Calculated properties

At the DD-RSH-CAM+SOC level, indium gallium arsenide (InGa$_7$As$_8$) (Pm) shows a calculated max. energy gap near E$_F$ of 1.030 eV and a calculated energy gap between occupied and unoccupied states of 1.030 eV.
At the r2SCAN+rVV10 level, a (110)-oriented surface of potassium barium mercury antimonide (KBaHgSb) (F$\bar{4}$3m) (slab thickness = 5.8 Å) shows a surface energy per unit area of 0.44 J m⁻².
At the HSE12s level, Zr6GaBi2 (P-62m) shows a DOS near E$_F$ (about ±0.4 eV) of 0.337 states/eV per atom.
At the HSE06 level, substitutional scandium on the lutetium site in lutetium oxide (LuO$_2$) (C2/m) (1 in every 8 substituted) shows a calculated max. energy gap near E$_F$ of 5.836 eV and a calculated energy gap between occupied and unoccupied states of 5.836 eV.
At the OFR2 level, lithium calcium magnesium bromide (Li$_2$CaMgBr$_6$) (R3) shows an orientationally averaged effective hole mass (harmonic average) of 1.061 m_0.
According to SevenNet-l3i5 (machine-learned potential), barium iron niobium oxide (Ba$_3$FeNb$_2$O$_9$) (P$\bar{3}$m1) has a V/N of 14.4 Å³ per atom.
According to r2SCAN, a (010)-oriented surface of barium strontium tin antimonide (Ba$_2$SrSn$_2$Sb$_4$) (C2/m) (slab thickness = 10.7 Å) has a surface energy per unit area of 0.43 J m⁻².
According to r2SCAN, ZrNbZn6 (P4/mmm) has a cell length a of 3.970 Å and a lattice parameter c of 7.930 Å.
At the HSE06 level, cesium potassium hydride (CsK$_4$H$_5$) (C2/m) shows a calculated E$_{gap}$ of 3.91 eV.
According to PET-MAD-S 1.6 (machine-learned potential), the Ca-La-Ag compound CaLa$_4$Ag$_5$ (P4/mmm) has a V/N of 27.0 Å³ per atom.
At the rVV10 level, a sheet of B2S2O9 (C2) (3 layers) shows an electron affinity (EA) of 3.11 eV.
According to r2SCAN+SOC, vanadium molybdenum boride (VMoB$_2$) (Pmc2$_1$) has a V/N of 9.7 Å³ per atom.
According to PET-OMAD-S (machine-learned potential), the Nb-In compound Nb$_8$In (I4/mmm) has a lowest zone-center optical phonon frequency (negative if imaginary) of 70.06 1/cm.
According to r2SCAN, a (010)-oriented surface of Fe-Co compound Fe$_4$Co (Fmmm) (slab thickness = 7.9 Å) has a mean nearest-neighbour distance of 2.429 Å, a distance between the top and bottom atomic planes of the slab of 6.083 Å and a closest atom–atom distance of 2.370 Å.
According to PBEsol, Ir$_4$N$_5$P$_3$ (P1) (remark: doubtful: two programs disagree under PBEsol) has a mixing energy relative to IrN$_2$ and IrP$_2$ in the P21/c structure of 93.31 meV/atom.
According to HSE06, a neutral H vacancy (site 2 of 3) in CsB3H8 (Cmcm) (72-atom cell, from the pure elements) has an energy of formation of 1.39 eV.
At the r2SCAN level, a (010)-oriented surface of potassium gold cobalt oxide (K$_2$AuCoO$_4$) (Amm2) (slab thickness = 4.4 Å) shows an electron affinity (EA) of 1.81 eV.
According to PBEsol, a neutral H interstitial in IrAl5 (I4/mcm) (24-atom cell, Ir-rich) has an energy of formation of 0.01 eV.
According to HISS, a neutral carbon interstitial in Zr-Ag-Cu compound ZrAgCu (P$\bar{6}$m2) (calculated in a cell of 36 atoms) has a DOS near E$_F$ (about ±0.4 eV) of 0.470 states/eV per atom.
At the r2SCAN level, ZnSiO$_3$ (zinc metasilicate) (R3m) shows a V/N of 9.4 Å³ per atom. In the lab, ZnSiO3 (C2/c) shows a volume of 11.05 Å³/atom (diffraction).
At the r2SCAN+rVV10 level, substitutional gallium on the tin site (site 2 of 4) in GeSi$_7$Sn$_8$ (P$\bar{4}$) (1 in every 16 substituted) shows a substitution energy E$_{sub}$ of 0.02 eV.
At the HSE06 level, a (110)-oriented surface of scandium indium aluminum nitride (Sc$_2$InAlN$_4$) (P4/mmm) (slab thickness = 6.7 Å) shows a valence band maximum below the vacuum level of 4.43 eV.
At the OFR2 level, cobalt copper selenide (Co$_4$CuSe$_8$) (F$\bar{4}$3m) shows a DOS near E$_F$ (about ±0.4 eV) of 0.569 states/eV per atom.
According to HSE06, the (11-20) surface of KScS2 (R-3m) (5.7 Å film) has a valence band maximum below the vacuum level of 4.93 eV.
At the LDA (VWN) level, a (001)-oriented surface of Ag-In compound AgIn$_4$ (I4/m) (slab thickness = 9.8 Å) (remark: doubtful: the cells may differ in a second way, such as a distortion that only some of them made, so their differences needn't come from the stated change) shows a DOS near E$_F$ (about ±0.2 eV) of 0.401 states/eV per atom.
At the HSE06 level, TiTaMo2 (P4mm) shows a DOS near E$_F$ (about ±0.2 eV) of 0.814 states/eV per atom and a ⟨v$_F$⟩ of 5.212 10⁵ m/s.
According to r2SCAN+D3(BJ)-ATM, substitutional cadmium on the indium site (next to 4 As) in As$_5$Ga$_5$In$_2$P$_2$ (P1) (1 in every 4 substituted) (remark: doubtful) has a substitution energy E$_{sub}$ of 0.88 eV.
According to HSE06, the Sc-Ag-Zn compound ScAgZn$_2$ (F$\bar{4}$3m) has a calculated E$_{gap}$ of 0.00 eV.
At the r2SCAN level, substitutional phosphorus on the selenium site in parkerite-type Bi$_2$Rh$_3$Se$_2$ (1 in every 8 substituted) shows a cell length a of 11.46 Å, a unit-cell parameter b of 8.383 Å, a lattice parameter c of 8.329 Å, an average distance from the impurity site to the 3 nearest atoms of 2.285 Å and a relative variation of the volume per atom of -1.240 %.
According to HISS, a neutral Nb vacancy (14-fold site) in Nb3Ru4Al (P4/mmm) (32-atom cell) has a DOS near E$_F$ (about ±0.4 eV) of 0.352 states/eV per atom.
According to rev-vdW-DF2, the (010) surface of Si2GeN4 (P21/m) (7.4 Å film) has a calculated direct gap E$_g$,dir of 1.019 eV.
According to r2SCAN, a neutral Cu vacancy (8-fold site) in AgCu2Al (P4mm) (32-atom cell) has a mean outward relaxation of the nearest neighbours around the defect of -0.090 Å and a largest displacement magnitude among host-lattice atoms of 0.117 Å.